Formula; Symmetry; Case; experiment; Theory; Calculated VBM–CBM gap [eV]
Ag2InGaTe4; I-42m, #121; (100) surface, 15.7 Å slab; AgGa0.5In0.5Te2 (alloy, I-42d): band gap 1.12 eV (film, 295 K, optical absorption edge); r2SCAN+D3(BJ)-ATM; 0.7
Pt8CuAg; P4/m, #83; -; -; v2-sregTM; 0.0